First-principles data

## PtAu<sub>3</sub> [Pmmm]
HSE results
DOS within ~0.2 eV of E<sub>F</sub>: 0.266 states/eV per atom
average electron speed at the Fermi level: 10.44 10⁵ m/s

## TlAu<sub>2</sub>Sb [Pm]
HSE results
DOS within ~0.2 eV of E<sub>F</sub>: 0.312 states/eV per atom

## TiIrRhPt [Pmmm], -3% uniaxial strain along [100]
GGA-PBEsol results
DOS within ~0.2 eV of E<sub>F</sub>: 0.457 states/eV per atom
average electron speed at the Fermi level: 5.592 10⁵ m/s
strain energy: 12.74 meV per atom
uniaxial tensile stress (negative in compression): -9.636 GPa

## NbZr2C [Cmcm], +3% biaxial strain in the (010) plane, other dimensions held
r²SCAN results
DOS within ~0.2 eV of E<sub>F</sub>: 0.885 states/eV per atom
strain energy: 30.75 meV per atom
half-trace of the in-plane stress tensor (compression negative): 9.148 GPa

## NbRh<sub>5</sub> [Cmmm], -1.2% biaxial strain in the (001) plane
HSE results
DOS within ~0.2 eV of E<sub>F</sub>: 0.486 states/eV per atom
strain energy: 6.164 meV per atom
half-trace of the in-plane stress tensor (compression negative): -6.014 GPa

## Ni<sub>3</sub>Sn<sub>4</sub> [C2/m], at 10 GPa
GGA-PBEsol results
DOS within ~0.2 eV of E<sub>F</sub>: 0.368 states/eV per atom

## Ni<sub>2</sub>Te [Cmcm], +1.5% biaxial strain in the (010) plane, other dimensions held
r²SCAN results
DOS within ~0.2 eV of E<sub>F</sub>: 1.085 states/eV per atom

## TiRuPtCu [Pmmm]
HISS results
DOS within ~0.2 eV of E<sub>F</sub>: 0.525 states/eV per atom
average electron speed at the Fermi level: 4.142 10⁵ m/s

## AgZnSn [F-43m]
GGA-PBEsol results
DOS within ~0.2 eV of E<sub>F</sub>: 0.345 states/eV per atom
average electron speed at the Fermi level: 11.49 10⁵ m/s
isotropic shear modulus μ (Hill approximation): 11.11 GPa
E<sub>Hill</sub>: 31.67 GPa
second-order elastic constant C<sub>11</sub>: 77.83 GPa
second-order elastic constant C<sub>12</sub>: 67.17 GPa

## CuO [F-43m], -1.2% uniaxial strain along [110]
MS-B86bl results
DOS within ~0.2 eV of E<sub>F</sub>: 1.199 states/eV per atom
average electron speed at the Fermi level: 2.763 10⁵ m/s
strain energy: -0.004 meV per atom
uniaxial tensile stress (negative in compression): -0.241 GPa

## WTaGe<sub>2</sub>Si<sub>2</sub> [Cm]
BEEF-vdW results
DOS within ~0.2 eV of E<sub>F</sub>: 0.248 states/eV per atom

## Nb6ReAl [Pm-3]
GGA-PBEsol results
DOS within ~0.2 eV of E<sub>F</sub>: 0.675 states/eV per atom
isotropic shear modulus μ (Hill approximation): 79.57 GPa
E<sub>Hill</sub>: 211.1 GPa
second-order elastic constant C<sub>11</sub>: 368.7 GPa
second-order elastic constant C<sub>12</sub>: 119.2 GPa
second-order elastic constant C<sub>44</sub>: 58.43 GPa

## Cd<sub>4</sub>SnS<sub>5</sub> [I4/mmm], at 0.5 GPa
rev-vdW-DF2 results
DOS within ~0.2 eV of E<sub>F</sub>: 0.113 states/eV per atom

## BaMn<sub>2</sub>P<sub>2</sub> [P-3m1]
LDA+U results
DOS within ~0.2 eV of E<sub>F</sub>: 0.768 states/eV per atom
spin polarisation near the Fermi level: -2.37 %
max. atomic spin moment m<sub>s</sub>: 1.590 μ_B
measured: BaMn2P2 (ThCr2Si2-type tetragonal, I4/mmm): ordered moment = 4.2 μB (powder, for Mn, neutron diffraction)

## TaMoS<sub>3</sub>Te [P3m1], -1% biaxial strain in the (0001) plane
OFR2 results
remark: doubtful: the run may have ended in a false, metastable or unconverged electronic or spin state
DOS within ~0.2 eV of E<sub>F</sub>: 0.811 states/eV per atom
max. atomic spin moment m<sub>s</sub>: 0.008 μ_B

## CMo<sub>2</sub> [P-3m1], +1.5% biaxial strain in the (10-10) plane
r²SCAN results
DOS within ~0.2 eV of E<sub>F</sub>: 0.491 states/eV per atom
average electron speed at the Fermi level: 6.261 10⁵ m/s
strain energy: 9.673 meV per atom
half-trace of the in-plane stress tensor (compression negative): 8.092 GPa

## MgZn<sub>2</sub>Sb<sub>2</sub> [P-3m1]
r²SCAN results
DOS within ~0.2 eV of E<sub>F</sub>: 0.114 states/eV per atom

## Pd3Zn [Pm-3m]
r²SCAN results
remark: doubtful
DOS within ~0.2 eV of E<sub>F</sub>: 0.987 states/eV per atom

## NiCu<sub>3</sub> [Pm-3m], on the lattice of NiPt3
r²SCAN+SOC results
remark: doubtful
DOS within ~0.2 eV of E<sub>F</sub>: 0.600 states/eV per atom

## NbSi<sub>3</sub>C<sub>4</sub> [R3m]
OFR2 results
DOS within ~0.2 eV of E<sub>F</sub>: 0.378 states/eV per atom

## Ti3Pt2Ga [P4/mmm]
r²SCAN+SOC results
DOS within ~0.2 eV of E<sub>F</sub>: 0.974 states/eV per atom

## L12 TaRh<sub>3</sub>, -2.4% uniaxial strain along [001]
TM results
DOS within ~0.2 eV of E<sub>F</sub>: 0.506 states/eV per atom
average electron speed at the Fermi level: 5.350 10⁵ m/s
strain energy: 8.947 meV per atom
uniaxial tensile stress (negative in compression): -8.062 GPa

## Ti<sub>2</sub>TaNb<sub>3</sub> [Cmmm]
TM results
DOS within ~0.2 eV of E<sub>F</sub>: 1.777 states/eV per atom

## Co<sub>3</sub>Si [P6<sub>3</sub>/mmc]
HSE results
DOS within ~0.2 eV of E<sub>F</sub>: 0.478 states/eV per atom

## TiRu<sub>2</sub>Al<sub>3</sub> [P4/mmm], on the lattice of TiCo2Al3
GGA-PBEsol results
DOS within ~0.2 eV of E<sub>F</sub>: 0.782 states/eV per atom
direction-averaged Drude plasma frequency: 5.510 eV
intraband plasma frequency ω<sub>p</sub> (E ∥ ab): 5.884 eV
c-axis Drude plasma frequency: 4.676 eV
ρ<sub>0λ</sub> averaged over transport directions: 7.669 10⁻¹⁶ Ω m²
(ρλ)_ab: 6.586 10⁻¹⁶ Ω m²

## NiSi2 [Fm-3m], +3.6% biaxial strain in the (111) plane
LDA results
DOS within ~0.2 eV of E<sub>F</sub>: 0.326 states/eV per atom
average electron speed at the Fermi level: 6.710 10⁵ m/s
direction-averaged Drude plasma frequency: 5.995 eV
intraband plasma frequency ω<sub>p</sub> (E ∥ ab): 6.192 eV
c-axis Drude plasma frequency: 5.580 eV
ρ<sub>0λ</sub> averaged over transport directions: 11.21 10⁻¹⁶ Ω m²
measured: unstrained NiSi2 (Fm-3m): plasma energy = 4.6 eV (Drude fit to optical constants); unstrained NiSi2 (Fm-3m): plasma energy = 4.6 eV

## ScCuIn [F-43m], on the lattice of ScZnIn
r²SCAN+rVV10 results
DOS within ~0.2 eV of E<sub>F</sub>: 1.082 states/eV per atom
average electron speed at the Fermi level: 2.908 10⁵ m/s

## WC-type zirconium monotelluride
r²SCAN results
DOS within ~0.2 eV of E<sub>F</sub>: 0.142 states/eV per atom

## HfZrSi<sub>2</sub>As<sub>2</sub> [P4mm], on the lattice of HfZrGe2As2
optB88-vdW results
remark: doubtful
DOS within ~0.2 eV of E<sub>F</sub>: 0.380 states/eV per atom

## ZrPd2Cu [I4/mmm]
AM05 results
DOS within ~0.2 eV of E<sub>F</sub>: 0.387 states/eV per atom
average electron speed at the Fermi level: 5.208 10⁵ m/s

## Ti<sub>2</sub>TaCd [Fm-3m]
HSE results
DOS within ~0.2 eV of E<sub>F</sub>: 0.955 states/eV per atom
average electron speed at the Fermi level: 3.528 10⁵ m/s

## Mn<sub>2</sub>Fe<sub>2</sub>Ni [I4mm], +1% uniaxial strain along [001]
HSE results
DOS within ~0.2 eV of E<sub>F</sub>: 0.397 states/eV per atom
spin polarisation near the Fermi level: -38.47 %
max. atomic spin moment m<sub>s</sub>: 4.244 μ_B
uniaxial tensile stress (negative in compression): 1.258 GPa